{"compound": "Ir4Ni", "space_group": "I4/m", "method": "r2SCAN", "mass per unit volume [g/cm^3]": 20.23, "energy above the convex hull of competing phases [meV per atom]": 16, "cohesive energy [eV per atom]": 6.62, "DOS at the Fermi level [per eV per atom]": 1.01}
{"compound": "V2SiC (10-10) surface", "space_group": "P63/mmc", "method": "r2SCAN", "surface energy [J/m²]": 2.05}
{"compound": "Ca8Zn4Ge5Si3O28", "space_group": "P1", "method": "G₀W₀@r2SCAN", "calculated electronic energy gap Eg in the G0W0 approximation [eV]": 6.40}
{"compound": "Y2Hf2N3", "space_group": "R-3m", "method": "r2SCAN", "incompressibility [GPa]": 180}
{"compound": "Cr2SiO8", "space_group": "P-3", "method": "r2SCAN+rVV10", "mass per unit volume [g/cm^3]": 3.17, "energy above the convex hull of competing phases [meV per atom]": 79, "cohesive energy [eV per atom]": 5.18}
{"compound": "CaBi2Ta2O9", "space_group": "Cmc21", "method": "a hybrid's calculation of manganese's light (HSE06 ΔSCF on r2SCAN+U's structure, scaled to measurement)", "Eem(Mn²⁺) [eV]": 2.078}
{"compound": "Al3Zr4 (11-21) surface", "space_group": "P6/mmm", "method": "r2SCAN", "surface energy [J/m²]": 1.93}
{"compound": "Nd2O4 (11-1) surface", "space_group": "C2/m", "method": "band alignment (HSE06, as a correction to r2SCAN)", "remark": "4f levels left out", "HSE06 conduction band offset relative to GaAs [eV]": 2.77, "HSE06 valence band offset (hole barrier) from GaAs [eV]": 1.04, "limiting band-offset barrier for carriers from GaAs at the most stable face (HSE06) [eV]": 1.04}
{"compound": "Mg3ZnS4", "space_group": "I-42m", "method": "r2SCAN, averaged at 300 K, over all directions", "average effective mass of holes [m₀]": 1.38}
{"compound": "NiAs-type AlP", "space_group": "P63/mmc", "system": "temperature: 300", "method": "PET-OMAD, anharmonic (SCPH), static frequency at 300 K, on a structure that the potential relaxed and DFT didn't", "lowest static optical phonon frequency at Γ (SCPH, ML potential, 300 K) [cm^-1]": 179}
{"compound": "Hf3Tc2Pd", "space_group": "P4/mmm", "method": "r2SCAN", "ΔHf [eV per atom]": -0.67}
{"compound": "ZnHg3Se4", "space_group": "I-42m", "system": "Ar at an interstitial site", "method": "r2SCAN+rVV10", "remark": "with the framework broken", "Ar binding energy (one added atom) [eV]": -2.03}
{"compound": "NaNb6Se8", "space_group": "P-3", "method": "r2SCAN+rVV10", "particle elongation (Gibbs–Wulff construction)": 1.28, "flatness of the minimum-surface-energy crystal shape": 1, "Wulff area fraction of the main facet family [%]": 46, "weighted surface energy γ̄ (Wulff shape) [J/m²]": 0.98, "formation energy ΔEf for a 5 nm crystallite [eV per atom]": -0.894, "degree of sphericity of the equilibrium crystal habit": 0.94}
{"compound": "AlV4C3 MAX phase (10-12) surface", "method": "r2SCAN", "electron work function [eV]": 3.80}
{"compound": "TiPt7Pd8F48", "space_group": "R-3", "method": "r2SCAN0", "remark": "the magnetic order is undecided", "magnetic moment [μB per atom]": 0.25}
{"compound": "Pt2Ni12Si7", "space_group": "P-6", "system": "pH: 7", "method": "a Pourbaix diagram (r2SCAN, with tabulated energies of ions and oxides)", "Pourbaix decomposition energy at pH 7 and 1.23 V [eV per atom]": 4.01, "fraction of atoms, not counting oxygen and hydrogen, that pass into solution or the gas phase at pH 7 and a potential of 1.23 V [%]": 81, "V(O-containing solid products)/V(parent) at pH 7, E = 1.23 V": 0.6}